Compound & Symmetry & System & Theory & Remark & Result & lab value \\
\hline
CuAl & P4/mmm & on the lattice of TiAl & EAM (force field) & without LO-TO splitting & highest optical phonon frequency at Γ 159 cm-1 & - \\
cubic perovskite BaRuO3 & No. 221 & ε_[111] = +1%, uniaxial & DFT (PBE) & doubtful & mean density of states in a window of roughly ±0.2 eV centred on E_F 0.531 states/eV per atom; maximum site-projected spin moment 1.114 μB & - \\
InGaSe2 & No. 160 & - & PBE+D3(BJ) & - & volume 26.8 Å^3/atom & - \\
C15 YAl2 & - & at 1 gigapascals & MACE-MPA-0 (machine-learned potential) & - & lowest optical phonon frequency at Γ (imaginary shown as negative) 117.9 cm-1 & - \\
VWN2 & No. 194 & - & DFT (PBE) & - & D_calc 11.58 g/cm^3; mean NN distance 2.103 Å; a 2.797 Å; unit cell dimension c 11.12 Å; average of the 6 shortest interatomic distances from the W site 2.190 Å & - \\
K2Cd2Cl3I3 & P-4m2 & - & DFT (PBE) & - & electron band mass 0.30 m_e & - \\
SnSiGe2 & R3m & +2.4% uniaxial strain along [0001] & DFT (PBEsol) & - & mean density of states in a window of roughly ±0.2 eV centred on E_F 0.080 states/eV per atom; energy relative to the unstrained structure 5.439 meV/atom; tension-positive uniaxial stress 2.767 GPa & - \\
Mg6CdSn & No. 123 & - & DFT (PBE) & - & mean density of states in a window of roughly ±0.2 eV centred on E_F 0.428 states/eV per atom & - \\
Hf3ZrO8 & No. 115 & -1.6% biaxial strain parallel to (100) & PET-MAD-S 1.6 (machine-learned potential) & - & volume 10.9 Å^3/atom & - \\
NiZnSn2 & P-3m1 & - & DFT (PBEsol) & - & bulk modulus 88 GPa & - \\
NbRu2IrO8 & No. 44 & - & DFT (r2SCAN) & doubtful & distance from iridium to the closest atom in its first coordination shell 1.974 Å & - \\
NbTi3C4 & No. 166 & - & MACE-MPA-0 (machine-learned potential) & - & lowest optical phonon frequency at Γ (imaginary shown as negative) 146.6 cm-1 & - \\
alpha-B & No. 166 & ε_[1-100] = -3%, uniaxial & DFT (PBEsol) & - & energy relative to the unstrained structure 9.032 meV/atom; tension-positive uniaxial stress -13.16 GPa & - \\
Be3Cd4SeTe6 & No. 8 & - & DFT (PBEsol) & - & average of the 4 shortest interatomic distances from the Be site 2.462 Å & - \\
PbCNi3 & No. 221 & at the lattice parameters of MgCNi3 & DFT (LDA) & - & magnetic moment per atom 0.00 μ_B/atom & - \\
rock-salt LaN & Fm-3m & - & DFT (PBE) & - & longitudinal wave speed c_L in a polycrystal 5.688 km/s; transverse sound velocity v_t of the polycrystalline aggregate 3.251 km/s; Debye temperature Θ_D from the average sound velocity 403.5 K & Debye temperature 300 K (B1, calorimetric, computed per mole of metal atoms only, low-temperature specific heat) \\
wurtzite AlSb & No. 186 & - & DFT (PBE) & without LO-TO splitting & highest optical phonon frequency at Γ 311 cm-1 & AlSb (F-43m): highest zone-centre phonon 319 cm⁻¹ (infrared reststrahlen reflectivity) \\
SnGe & No. 216 & - & DFT (LDA) & - & volume 27.8 Å^3/atom & - \\
GdLaO3 & P3m1 & - & DFT (LDA) & - & volume 14.5 Å^3/atom & - \\
Cd2STe & P4/mmm & - & DFT (PBE) & - & mean density of states in a window of roughly ±0.2 eV centred on E_F 0.222 states/eV per atom; average electron speed at the Fermi level 4.951 10⁵ m/s & - \\
ZrTiO4 & I-4m2 & +2% biaxial strain in the (001) plane, other dimensions held & rigid-ion Morse (force field) & - & energy relative to the unstrained structure 15.78 meV/atom; average in-plane stress (tensile positive) 9.222 GPa & - \\
Ga2Al2NSb3 & No. 6 & - & DFT (PBE) & - & volume 25.0 Å^3/atom & - \\
Ge5Si3 & P3m1 & +3.6% uniaxial strain along [1-100] & Tersoff (force field) & without LO-TO splitting & highest optical phonon frequency at Γ 490 cm-1 & - \\
B20 NiSi & P213 & -4.5% uniaxial strain along [111] & DFT (PBE) & doubtful: the k-mesh, or the interpolation on it, may be too coarse & mean density of states in a window of roughly ±0.2 eV centred on E_F 0.347 states/eV per atom & - \\